Computed values

| formula | space group | case | measured | theory | remark | theoretical E_gap [eV] |
|---|---|---|---|---|---|---|
| HfTi3N4 | Cmmm | -1% biaxial strain in the (001) plane | - | DFT-PBEsol | - | 0.00 |
| K₆CO | #187 | - | - | PBE+D3 | - | 0.00 |
| ordered InP₀.₅As₀.₅ | #156 | - | - | DFT-HSE06 | - | 0.89 |
| InF₃ (indium fluoride) | #167 | - | band gap = 8.2 eV | DFT-PBE | - | 4.01 |
| zinc-blende tin carbide | #216 | - | - | GW (G0W0@PBE) | - | 1.30 |
| AuCu₇In₄ | #164 | - | - | DFT-PBEsol | - | 0.00 |
| ScBiMn₂O₆ | #146 | uniaxial strain ∥ [0001]: +2.4% | - | PBE0 | - | 1.42 |
| Ti₃CN₂ | #71 | (010)-plane biaxial strain: +2.4%, cell clamped out of plane | - | WC | - | 0.00 |
| GaAl₂P₃ | #44 | - | - | DFT-HSE06 | - | 2.32 |
| In₂PBr | #187 | under 1 GPa | - | r²SCAN+rVV10 | - | 0.46 |
| antiperovskite Ca3PbO | Pm-3m | - | - | rSCAN | doubtful: so small a gap may close between the k-points | 0.09 |
| thenardite (Na2SO4) | Fddd | - | - | RPBE | - | 5.42 |
| HgVSe₂S | - | sheet, with the lattice vectors of HgPSe₂S | - | DFT-PBEsol | - | 0.30 |
| ordered Sn₀.₃Ge₀.₄Si₀.₃ | #160 | - | - | DFT-PBE | - | 0.00 |
| ordered Sc₀.₅In₀.₅N | #166 | (0001) biaxial strain, ε = -2.4% | - | HSEsol | - | 2.82 |
| CuCo₂AlO₄ | #12 | (001) biaxial strain, ε = -2% | - | DFT-PBE | - | 0.00 |
| YNbO4 | P21 | - | YNbO4 (C2/c): band gap = 4.1 eV | GW (G0W0@PBE) | - | 4.13 |
| gamma-tellurium dioxide | - | under uniaxial strain of +2.4% in the [100] direction, other dimensions fixed | unstrained TeO2 (α, P41212): optical gap = 3.75 eV | HSE06@PBE | - | 4.07 |
| alpha-Al2S3 | P61 | +2% biaxial strain in the (0001) plane | unstrained Al2S3 (α, P61): band gap = 4.1 eV (300 K) | RPBE+D3 | - | 3.24 |
| ordered CoHg₀.₅Cd₀.₅ | #225 | - | - | revTPSS | not the ground state | 0.00 |
| MgS₂ | #166 | +3% [0001]/[1-100] shear strain | - | DFT-r2SCAN | - | 1.40 |
| MnCoSn2 | Fm-3m | - | - | DFT (LDA) | not the ground state | 0.00 |
| CaTiO₃ (calcium titanate) | #160 | - | CaTiO3 (perovskite, Pnma): band gap = 3.5 eV (approximate) | GW (G0W0@PBE) | - | 4.07 |
| In₂AlBZrO₆ | #160 | - | - | GW (G0W0@PBE) | - | 3.50 |
| Bi₃V₃N₈ | #6 | uniaxial strain ∥ [100]: +1.2% | - | vdW-DF-C09 | - | 0.73 |
| spinel magnesium thioaluminate | - | - | MgAl2S4 (Pnma): band gap = 4.14 eV (single crystal, 300 K, optical energy gap) | HSE06@PBE | - | 3.48 |
| Sb₂Al₃As₅ | #160 | - | - | rSCAN | - | 0.00 |
| PbGeSb₂TeSe₄ | #8 | - | - | HSE06@PBE | - | 0.43 |
| ordered Al₁.₅Ga₀.₅O₃ | #146 | - | Al1.5Ga0.5O3 (alloy, R-3c): band gap = 7.88 eV (film, XPS energy-loss onset) | GW (G0W0@PBE) | - | 7.36 |
| MgZnSSe | #160 | - | - | HSE06@PBE | - | 2.98 |
| ZrSe₂ (zirconium diselenide) | #137 | - | ZrSe2 (P-3m1): band gap = 1.2 eV | GFN1-xTB (tight binding) | - | 0.45 |
| MgCoO₂ | #26 | (001) biaxial strain, ε = -1.5% | - | DFT-PBEsol | doubtful | 0.36 |